{"compound": "B3 beryllium telluride", "system": "uniaxial strain ∥ [001]: +1%", "method": "r²SCAN", "remark": "without LO-TO splitting", "top zone-centre optical mode [cm⁻¹]": 453, "experiment": "BeTe (F-43m): highest zone-centre phonon = 461 cm⁻¹ (film, Raman scattering)"}
{"compound": "hexagonal ZnMgO₂", "space_group": "P6₃mc, No. 186", "system": "at 6 GPa", "method": "GGA-PBEsol", "remark": "without LO-TO splitting", "top zone-centre optical mode [cm⁻¹]": 662}
{"compound": "rhombohedral Cu₃Pd₄", "space_group": "R3, No. 146", "method": "SevenNet-0 (machine-learned potential)", "remark": "without LO-TO splitting", "top zone-centre optical mode [cm⁻¹]": 192}
{"compound": "Hg6SSe5", "space_group": "P3m1", "method": "Stillinger-Weber (force field)", "remark": "without LO-TO splitting", "top zone-centre optical mode [cm⁻¹]": 334}
{"compound": "orthorhombic Zn₃Hg₂S₂Te₃", "space_group": "Imm2, No. 44", "method": "GGA-PBEsol", "remark": "without LO-TO splitting", "top zone-centre optical mode [cm⁻¹]": 267}
{"compound": "monoclinic Zn₃CdSe₃Te", "space_group": "Cm, No. 8", "method": "MACE-MPA-0 (machine-learned potential)", "remark": "without LO-TO splitting", "top zone-centre optical mode [cm⁻¹]": 184}
{"compound": "orthorhombic Si₂Ge₃C", "space_group": "Imm2, No. 44", "system": "at 20 GPa", "method": "GFN1-xTB (tight binding)", "remark": "without LO-TO splitting", "top zone-centre optical mode [cm⁻¹]": 643}
{"compound": "rhombohedral rubidium dichloroiodate", "space_group": "R3̄m, No. 166", "method": "GGA-PBEsol", "remark": "without LO-TO splitting", "top zone-centre optical mode [cm⁻¹]": 262}
{"compound": "rhombohedral CuLuO₂", "space_group": "R3̄m, No. 166", "method": "HSE", "remark": "without LO-TO splitting", "top zone-centre optical mode [cm⁻¹]": 684}
{"compound": "cubic palladium monogermanide", "space_group": "P2₁3, No. 198", "system": "at 5 GPa", "method": "HSE", "remark": "without LO-TO splitting", "top zone-centre optical mode [cm⁻¹]": 191}
{"compound": "tetragonal BaSr₄S₅", "space_group": "I4/mmm, No. 139", "method": "r²SCAN", "remark": "without LO-TO splitting", "top zone-centre optical mode [cm⁻¹]": 267}
{"compound": "monoclinic LaCN₂I", "space_group": "P2₁/m, No. 11", "method": "GGA-PBEsol", "remark": "without LO-TO splitting", "top zone-centre optical mode [cm⁻¹]": 2000}
{"compound": "tetragonal AlInP₂", "space_group": "I4̄2d, No. 122", "system": "-1.5% (001) biaxial strain", "method": "GFN1-xTB (tight binding)", "remark": "without LO-TO splitting", "top zone-centre optical mode [cm⁻¹]": 417}
{"compound": "tetragonal RuNbTa₂", "space_group": "P4/mmm, No. 123", "system": "-0.75% (100) biaxial strain", "method": "PET-OMAD-S (machine-learned potential)", "remark": "without LO-TO splitting", "top zone-centre optical mode [cm⁻¹]": 245}
{"compound": "rhombohedral TlAsSe₂", "space_group": "R3m, No. 160", "method": "MACE-MPA-0 (machine-learned potential)", "remark": "without LO-TO splitting", "top zone-centre optical mode [cm⁻¹]": 218}
{"compound": "rhombohedral BiScCd₂O₆", "space_group": "R3, No. 146", "method": "HSE", "remark": "without LO-TO splitting", "top zone-centre optical mode [cm⁻¹]": 675}
{"compound": "zinc blende mercuric selenide", "system": "-2% (110) biaxial strain", "method": "r²SCAN", "remark": "without LO-TO splitting", "top zone-centre optical mode [cm⁻¹]": 123, "experiment": "unstrained HgSe (F-43m): highest zone-centre phonon = 132 cm⁻¹ (far-infrared reflectivity)"}
{"compound": "4H hexagonal elemental silver", "system": "uniaxial strain ∥ [112̄0]: +1.2%", "method": "HISS", "remark": "without LO-TO splitting", "top zone-centre optical mode [cm⁻¹]": 152}
{"compound": "trigonal Al₂GaN₃", "space_group": "P31m, No. 157", "method": "r²SCAN", "remark": "without LO-TO splitting", "top zone-centre optical mode [cm⁻¹]": 729}
{"compound": "cubic NbGaBa₂O₆", "space_group": "Fm3̄m, No. 225", "method": "PET-MAD-S 1.6 (machine-learned potential)", "remark": "without LO-TO splitting", "top zone-centre optical mode [cm⁻¹]": 763}
{"compound": "monoclinic ZnHg₅S₅Te", "space_group": "Cm, No. 8", "system": "at the lattice parameters of Pb₅ZnS₅Te", "method": "PET-OMat-S (machine-learned potential)", "remark": "without LO-TO splitting", "top zone-centre optical mode [cm⁻¹]": 297}
{"compound": "tetragonal zinc aluminum selenide", "space_group": "I4̄2m, No. 121", "method": "GGA-PBEsol", "remark": "without LO-TO splitting", "top zone-centre optical mode [cm⁻¹]": 403}
{"compound": "hexagonal PtTiGe", "space_group": "P6̄m2, No. 187", "method": "SevenNet-0 (machine-learned potential)", "remark": "without LO-TO splitting", "top zone-centre optical mode [cm⁻¹]": 189}
{"compound": "CuCdI3", "space_group": "C2/m", "method": "HSE06+D3(BJ)", "remark": "without LO-TO splitting", "top zone-centre optical mode [cm⁻¹]": 187}